LDA run on L11 NiCu in R-3m, -1.2% biaxial strain in the (0001) plane (remark: doubtful) finished: electronic density of states near the Fermi level (within about 0.2 eV) = 0.815 states/eV per atom, largest atomic spin magnetic moment = 0.000 μB
r2SCAN run on hexagonal RbAu4Tl6 in P-6m2, no. 187 finished: theoretical density = 11.88 g/cm³, nearest-neighbor distance averaged over all atoms = 3.013 Å, lattice parameter along the a axis = 8.379 Å, cell length c = 4.829 Å, mean radius of the first coordination shell around the thallium site = 3.207 Å
r2SCAN run on rhombohedral BaSr4Mn5O15 in R-3m, no. 166 finished: largest atomic spin magnetic moment = 2.920 μB
rev-vdW-DF2 run on WZr3Te8 in Imm2 finished: theoretical density = 7.050 g/cm³, nearest-neighbor distance averaged over all atoms = 2.848 Å, lattice parameter along the a axis = 3.790 Å, lattice parameter b = 27.85 Å, cell length c = 6.598 Å, average Zr-site bond length (6 nearest neighbors) = 2.903 Å
PBE run on tetragonal AgAl3 in P4/mmm, no. 123 finished: lattice parameter along the a axis = 2.888 Å, cell length c = 8.017 Å, theoretical density = 4.688 g/cm³, nearest-neighbor distance averaged over all atoms = 2.861 Å, shortest Al nearest-neighbour distance = 2.860 Å, d_max from Al to its first coordination shell = 2.888 Å
PBEsol run on RbNiCl3 in P63/mmc, -3% biaxial strain in the (0001) plane, other dimensions held finished: magnetic moment = 0.40 Bohr magnetons per atom
PBE+D3(BJ) run on rhombohedral GeSnAs2 in R3m, no. 160 finished: theoretical density = 4.877 g/cm³, nearest-neighbor distance averaged over all atoms = 2.597 Å, lattice parameter along the a axis = 3.964 Å, cell length c = 25.61 Å, average Ge-site bond length (3 nearest neighbors) = 2.572 Å
rev-vdW-DF2 run on trigonal ScGe2SbTe5 in P3m1, no. 156, +0.5% biaxial strain in the (0001) plane finished: lattice parameter along the a axis = 4.235 Å, cell length c = 16.99 Å, theoretical density = 5.976 g/cm³, nearest-neighbor distance averaged over all atoms = 2.937 Å, shortest Sc nearest-neighbour distance = 2.891 Å, d_max from Sc to its first coordination shell = 3.021 Å
PBEsol run on ilmenite-type manganese metagermanate in R-3, no. 148, at 10 GPa finished: effective mass of electrons = 0.34 m_0
PBEsol run on Hf4S5Te3 in Cm finished: formation energy from the elements = -1.28 eV/atom
r2SCAN run on trigonal WNbS2Se2 in P3m1, no. 156 finished: electronic density of states near the Fermi level (within about 0.2 eV) = 0.451 states/eV per atom
LDA run on rhombohedral Ni3Ru in R-3m, no. 166 finished: magnetic moment = 0.25 Bohr magnetons per atom
PBE run on rhombohedral InAl2GaO6 in R3, no. 146, +2% biaxial strain in the (0001) plane finished: relative change in the (0001) interplanar spacing = -1.220 %
PW91 run on monoclinic HfZr2TiN4 in Cm, no. 8 finished: electronic density of states near the Fermi level (within about 0.4 eV) = 0.303 states/eV per atom
PBEsol run on antiperovskite Sc3AlC in Pm-3m, no. 221 finished: lattice parameter along the a axis = 4.471 Å, theoretical density = 3.230 g/cm³, nearest-neighbor distance averaged over all atoms = 2.421 Å [measured: a = 4.48 Å (powder)]
PBEsol run on monoclinic Ti2VCN2 in C2, no. 5, C2 order finished: formation energy from the elements = -1.43 eV/atom